First-principles data

[r2SCAN+rVV10] H2NiO2 in P-3m1, +1.5% biaxial strain in the (0001) plane (remark: without LO-TO splitting): highest optical phonon frequency at Γ = 3746 cm^-1; vs observed: unstrained H2NiO2 (beta, brucite type, P-3m1): highest zone-centre phonon 3636 cm⁻¹ (powder, 300 K, FTIR transmission)
[PET-MAD-S 1.6 (machine-learned potential)] hcp Ir in P6_3/mmc, +2% biaxial strain in the (0001) plane, other dimensions held (remark: without LO-TO splitting): highest optical phonon frequency at Γ = 192 cm^-1
[LDA (VWN)] tetragonal Mn-Co-Pd compound MnCo2Pd in P4mm: net spin moment = 1.81 μB per atom
[PBEsol] cubic magnesium arsenide (Mg3As2) in Pn-3m, +2.4% biaxial strain in the (001) plane, other dimensions held (remark: without LO-TO splitting): highest optical phonon frequency at Γ = 345 cm^-1
[HSE06@PBE] trigonal ordered In0.5Ga0.5P in P3m1, +1.6% biaxial strain in the (0001) plane: calculated electronic band gap = 1.22 eV; vs observed: In0.5Ga0.5P (phase not stated): band gap 1.83 eV (p-type layer in tandem cell)
[rSCAN] trigonal ordered Al0.5Ga0.5N in P3m1: hole effective mass (harmonic mean over directions) = 0.668 m₀
[PBE] rhombohedral cobalt palladium silicide (Co3PdSi4) in R3: electronic DOS in a window of about ±0.2 eV centered on the Fermi energy = 0.425 states/eV per atom
[r2SCAN+rVV10] NaAgSe in P4/nmm (remark: without LO-TO splitting): highest optical phonon frequency at Γ = 179 cm^-1